First-principles data

Lu2TeSeH2 (P-6m2), 1 + 1 superlattice / TM / V/N 16.4 Å^3/atom
NaCaP (F-43m) / r2SCAN / V/N 25.8 Å^3/atom
Ba2FeO3 (Immm) / CHGNet 0.3.0 (machine-learned potential) / V/N 18.4 Å^3/atom
BaAg2Ge3 (P6/mmm) / PBEsol / V/N 21.6 Å^3/atom
Sb2Se2BrCl (Cm) / rVV10 / V/N 29.7 Å^3/atom
SrBi2O6 (P-31m) / PBEsol / V/N 16.0 Å^3/atom; vs observed: volume 15.77 Å³/atom (diffraction)
ScAgGa (P-6m2) / HSE06 / V/N 18.6 Å^3/atom
BaHfSiO5 (C2/c) / PBEsol / V/N 14.1 Å^3/atom